When trigonal Hf5Hg2B8 [#164] is calculated with r²SCAN, the magnetic moment is 0.00 μ_B/atom.

When tetragonal La2Mn3RhP4 [#115] is calculated with r²SCAN, the shear modulus G is 33 GPa and the E is 87 GPa.

When the (100) surface of V7SiO20 [P-1] (on: anion) is calculated with r2SCAN+U, the energy of adsorption E_ad of H bound to an anion is -2.94 eV.

We ran r²SCAN on Va_O⁰ in monoclinic Ba12BiV7O32 [#8] (in the oxygen-rich limit) and found that its E_f is 0.36 eV.

When Pt4Sn [P4/m] is calculated with GGA-PBEsol, the cell volume per atom is 15.9 Å³/atom.

We ran HSE06 on triclinic Ba2V2O7 (barium pyrovanadate) [#2] and found that its calculated min. direct gap is 5.17 eV. When it is measured, the band gap is 3.09 eV (powder, UV-visible absorption edge).

We ran r2SCAN+rVV10 on the (10-14) surface of Th2SiC [R-3m] and found that its surface energy per unit area is 1.08 J/m².

When triclinic CeHf6O9N3 [#1] is calculated with HSE06, the calculated min. direct gap is 2.96 eV and the calculated E_g^SOC is 2.87 eV.